Computed values

Calculations on rock-salt ZnO (space group Fm-3m) with HSE06 yield a calculated band gap of 2.5 eV. Experimentally, ZnO (hexagonal) has a band gap of 3.2 eV (300 K, direct). With PW91, we obtain for NiPd (space group R3̄m, #166) a net magnetic moment of 0.5 μB per atom. With PBE, we obtain for B2 nickel monoaluminide (under 8 GPa pressure) a calculated band gap of 0.0 eV. When NiAl (CsCl structure, Pm-3m) at ambient pressure is measured, the band gap is 0 eV (metallic, no gap). With WC, we obtain for cubic O₃PbV a density of states within about 0.2 eV of the Fermi level of 0.381 states/eV per atom. With PBEsol, we obtain for CZTSe (space group I4̄2m, #121) (under 2 GPa pressure) a lattice constant a of 5.611 Å, a lattice constant c of 11.22 Å, a density of 5.894 g/cm³, a mean distance to the nearest neighbour of 2.397 Å, a shortest distance from Zn to its first shell of neighbours of 2.436 Å and a longest distance from Zn to its first shell of neighbours of 2.436 Å. Experiment gives Cu2ZnSnSe4 (stannite, I-42m) at ambient pressure a density of 5.675 g/cm³ (300 K, X-ray). Experiment gives Cu2ZnSnSe4 (I-42m) at ambient pressure a = 5.688, c = 11.338 Å (diffraction). With PBEsol, we obtain for Cu₂MgNd₂ (space group P4/mbm, #127) ((001)-plane biaxial strain: -2.4%) a volume of 22 Å³ per atom. Measurements on unstrained Cu2MgNd2 (P4/mbm) find a volume of 23.26 Å³/atom (diffraction). With vdW-DF, we obtain for AlMg₂Pd (space group F4̄3m, #216) a density of states within about 0.2 eV of the Fermi level of 0.254 states/eV per atom and a mean Fermi velocity of 10.68 10⁵ m/s. Calculations on Ba₂CaO₉Pb₃ (space group P3̄m1, #164) with PBEsol yield a density of states within about 0.4 eV of the Fermi level of 0.387 states/eV per atom.